antiperovskite Mn3SnN by r²SCAN (remark: the magnetic order is undecided) => maximum local moment m_max 3.31 μ_B, magnetization 0.61 T, abs(P(E_F)) 19 %, min(E_non-FM) − E_FM -194 meV per magnetic atom; vs expt.: ordered moment = 2.5 μB (powder, for Mn, 250 K, neutron diffraction), saturation moment per atom = 0.396 μB (perovskite, ferromagnetic, per Mn atom)
Cd4Ta2O9 (P-3c1) by HSE => calculated smallest direct gap 3.94 eV, calculated band-gap energy (incl. SOC) 3.88 eV, theoretical density 8.11 g cm⁻³, E_hull (compound itself excluded from the hull) -2 meV/atom
Ag2ZnGeSeS3 (Cm, monoclinic), neutral zinc-site vacancy by r2SCAN+rVV10 => vacancy-induced change in total magnetic moment 0.00 μ_B
MnCoGa (P-3m1) by r²SCAN => theoretical density 7.99 g cm⁻³, E_hull (compound itself excluded from the hull) 24 meV/atom, cohesive energy 3.83 eV per atom, electronic density of states at the Fermi level N(E_F) 0.51 per eV per atom